DFT results

MnGa2S4 (I-4)
functional: DFT-r2SCAN
average volume per atom: 21.9 A^3/atom
observed: MnGa2S4 (C2/c): volume = 20.77 Å³/atom (diffraction)

LaBa4O4(112) (I4/m, no. 87)
functional: DFT-r2SCAN
electron work function: 2.05 eV

SnGeS2 (P21/m), temperature: 600, bands: hse06, carriers: electrons, doping: 19
functional: strained cells' levels (r²SCAN, without spin-orbit coupling)
electron deformation potential: 2.3 eV

Bi6PbO12 (P-1, no. 2)
functional: Boltzmann equation in r²SCAN
relative coherence contribution to the lattice thermal conductivity at 300 K (BTE, r2SCAN): 48.47 %
lattice thermal conductivity anisotropy ratio κ_max/κ_min at 300 K (BTE, r2SCAN): 1.46
worst-direction phonon thermal conductivity k_ph at 300 K (Boltzmann transport, r2SCAN): 0.94 W/m-K
⟨Γ/ω⟩ (phonon BTE, r2SCAN, 300 K): 6.36 %
κ_l,avg at T = 300 K (r²SCAN): 1.21 W/m-K

cesium orthotitanate(011) (P-1, no. 2)
functional: DFT-r2SCAN
remark: perhaps lowered by a distortion
specific surface energy: 0.22 J/m²

Ir6Ba7O19 (C2/m, no. 12)
functional: DFT-r2SCAN
density ρ: 8.65 g/cc
energy relative to competing phases: 1 meV per atom
cohesive energy (E_coh): 5.37 eV per atom

rhombohedral KNbO3 (R3m)
functional: DFT-r2SCAN
maximum thickness-extensional electromechanical coupling k_t²: 56.2 %
maximum longitudinal piezoelectric constant e_33: 7.36 C m⁻²
maximum e31,f: 14.77 C m⁻²
maximum longitudinal piezoelectric voltage coefficient: 114.0 mV m/N
max. harvester FoM e31,f²/ε: 135.5 GPa
hydrostatic piezoelectric coefficient d_h: 21.4 pC/N

YMoB4 (Pbam)
functional: DFT-r2SCAN
average volume per atom: 10.6 A^3/atom
observed: volume = 10.51 Å³/atom (diffraction)

Ti7NbN8SBr7 (P4mm)
functional: DFT-r2SCAN
shear modulus μ: 19 GPa
Young's modulus (Y): 48 GPa

Pd3NaH (Amm2, no. 38)
functional: G₀W₀@r²SCAN
inelastic lifetime τ of 2 eV electrons in the G0W0 approximation: 7.2 fs
G₀W₀ IMFP for 2 eV electrons: 6.4 nm
G₀W₀ IMFP for 5 eV electrons: 1.7 nm
hot-hole lifetime at 2 eV (G0W0): 2.5 fs
hole IMFP at 2 eV (G0W0): 0.6 nm

niobium subnitride (P4/mmm, no. 123)
functional: DFT-r2SCAN
average volume per atom: 13.6 A^3/atom

Be3GePN5 (P2_1, no. 4), temperature: 300
functional: DFT-r2SCAN
largest principal value of the r2SCAN BTE lattice thermal conductivity tensor at 300 K: 68.19 W/m-K
Tr(κ_L)/3 of the isotopically pure material at 300 K (BTE, r2SCAN functional): 62.12 W/m-K
four-phonon scattering fraction for heat-carrying modes at 300 K from the Boltzmann transport equation with r2SCAN: 1.3 %
Λ at κ_cum/κ_L = 0.5 (r2SCAN phonon BTE, 300 K): 251.3 nm
lattice thermal conductivity κ_a at 300 K from r2SCAN BTE calculations: 57.94 W/m-K
κ_ph(300 K) parallel to b from the Peierls–Boltzmann equation at the r²SCAN level: 68.19 W/m-K

ScGeS3 (P-31m, no. 162)
functional: r²SCAN+rVV10
m*_e along the lightest axis: 0.84 mₑ
maximum directional electron effective mass: 4.43 mₑ
vertical energy gap from the conduction band edge to the next band up: 0.97 eV
smallest splitting between the lowest and next conduction bands near the conduction band minimum: 0.82 eV
abs(E_c↑ − E_c↓): 0.00 eV
m_h* along the lightest direction: 1.18 mₑ

Ni2Bi4O9 (P2_1/c, no. 14)
functional: r²SCAN+U
bulk modulus: 114 GPa

Ti5Ge3O16 (P-4m2, no. 115)
functional: r²SCAN+U
shear modulus μ: 65.5 GPa
Young's modulus (Y): 177 GPa

OsTiYO6 (P312, no. 149)
functional: DFT-HSE06
maximum on-site magnetic moment: 1.43 μ_B
saturation magnetic polarisation J_s: 0.00 T
min(E_non-FM) − E_FM: -7 meV per magnetic atom